With DFT-PBEsol, we obtain for Cd2HgSe3 [Cm] a V/N of 28 Å³ per atom.
With N12, we obtain for CuGaSn [F-43m] a V/N of 19 Å³ per atom.
Calculations on Sr2AsI [R-3m] with MACE-MPA-0 (machine-learned potential) yield a V/N of 36 Å³ per atom.
As measured, Sc2RuIn (P4/mmm) has a volume of 19.23 Å³/atom (293 K, diffraction). With hybrid DFT (HSE06), we obtain for Sc2RuIn [P4/mmm] a V/N of 19 Å³ per atom.
Calculations on Cd3S2Se [P31m] with DFT (r2SCAN) yield a V/N of 27 Å³ per atom.
Calculations on PbLaAgSeTe2 [Cmcm] with PET-OMat-S (machine-learned potential) yield a V/N of 31 Å³ per atom.
Calculations on MgCdSnS3 [P3m1] with DFT (r2SCAN) yield a V/N of 21 Å³ per atom.
With WC, we obtain for MgCN2 [R-3m] (+1% biaxial strain in the (0001) plane) a V/N of 11 Å³ per atom.
Calculations on Ga2PAs [P3m1] with r²SCAN+SOC yield a V/N of 21 Å³ per atom.
With hybrid DFT (HSE06), we obtain for Zr6Cr3CuIr2 [Cmmm] (remark: doubtful) a V/N of 18 Å³ per atom.
Calculations on In4GaAsSb4 [R3m] with rMS-RPBEl yield a V/N of 33 Å³ per atom.
Calculations on MgP [I4/mmm] with DFT-PBEsol yield a V/N of 24 Å³ per atom.
With MS-PBEl, we obtain for Zr2MoCu [P4/mmm] a V/N of 18 Å³ per atom.
Calculations on CsAlSeS [Ama2] with TM yield a V/N of 35 Å³ per atom.
With DFT (r2SCAN), we obtain for Ti6Al2O [Fm-3m] a V/N of 15 Å³ per atom.
Calculations on Zr4V4SiGe3 [I4mm] with DFT-PBEsol yield a V/N of 16 Å³ per atom.
With r²SCAN+D3(BJ), we obtain for Po3TeSe8 [C2] a V/N of 29 Å³ per atom.
Calculations on SrCu2O3 [Pmmn] (under uniaxial strain of -1% in the [001] direction) with BEEF-vdW yield a V/N of 14 Å³ per atom.
With hybrid DFT (HSE06), we obtain for Ag2Cu [I4/mmm] a V/N of 16 Å³ per atom.
With DFT (r2SCAN), we obtain for AuCuGa2TeSe3 [Cm] a V/N of 25 Å³ per atom.
Experimentally, PdCu3 (Pm-3m) has a volume of 12.56 Å³/atom (diffraction). With HSEsol, we obtain for L12 PdCu3 [Pm-3m] a V/N of 12 Å³ per atom.
With HISS, we obtain for Cd5SSe3Te [I4mm] a V/N of 24 Å³ per atom.
Calculations on CdIr2Ge2 [I4/mmm] with DFT (r2SCAN) yield a V/N of 17 Å³ per atom.
Calculations on SrZnOTe [P63mc] with MS0 yield a V/N of 24 Å³ per atom.
With DFT (LDA), we obtain for CdCuSb [F-43m] a V/N of 20 Å³ per atom.
With hybrid DFT (HSE06), we obtain for Ti4IrAg [P4/mmm] a V/N of 16 Å³ per atom.
With vdW-DF-cx, we obtain for PtS2Cl2 [C2/m] a V/N of 20 Å³ per atom.
With HISS, we obtain for MgHfAs2 [C2/m] a V/N of 20 Å³ per atom.
With SOGGA11, we obtain for Li2RhO2F [P-3m1] a V/N of 9 Å³ per atom.
Calculations on Mg2ZnTe3 [P-3m1] with PET-OMat-S (machine-learned potential) yield a V/N of 26 Å³ per atom.
When BaN2 (C2/c) is measured, the volume is 18.39 Å³/atom (295 K, diffraction). With hybrid DFT (HSE06), we obtain for barium pernitride [C2/c] a V/N of 19 Å³ per atom.
Calculations on TaVIr2O8 [Immm] (-1% biaxial strain parallel to (001)) with DFT (r2SCAN) yield a V/N of 11 Å³ per atom.